{"compound": "ordered YbNi2As0.5P1.5", "space_group": "Amm2, orthorhombic", "method": "MACE-MPA-0 (machine-learned potential)", "enthalpy of formation [eV atom⁻¹]": -0.9}
{"compound": "CaPt6B2", "space_group": "P6/mmm, hexagonal", "method": "PBEsol", "enthalpy of formation [eV atom⁻¹]": -0.6}
{"compound": "ScV2B6", "space_group": "P6/mmm", "method": "r2SCAN", "enthalpy of formation [eV atom⁻¹]": -0.8}
{"compound": "Pd2AsTe", "space_group": "P2_1/c, monoclinic", "method": "vdW-DF-cx", "remark": "doubtful: it includes the strain energy of another functional's geometry", "enthalpy of formation [eV atom⁻¹]": -0.3}
{"compound": "Zn4SSeTe2", "space_group": "Amm2", "method": "PBEsol", "enthalpy of formation [eV atom⁻¹]": -0.5}
{"compound": "CsRb2Ag3As2", "space_group": "R-3m, rhombohedral", "method": "WC", "enthalpy of formation [eV atom⁻¹]": -0.4}
{"compound": "FeGa3", "space_group": "P4_2/mnm, tetragonal", "method": "HSE06", "remark": "doubtful: it includes the strain energy of another functional's geometry", "enthalpy of formation [eV atom⁻¹]": 0.1, "measured": "formation enthalpy -99.2 kJ/mol, or -0.257 eV/atom (powder, 298 K, direct synthesis calorimetry)"}
{"compound": "Bi3SbO2S4", "space_group": "Cm", "method": "MACE-MPA-0 (machine-learned potential)", "remark": "doubtful: it relaxed to a cell whose proportions differ from the given one's by over 8%", "enthalpy of formation [eV atom⁻¹]": -0.7}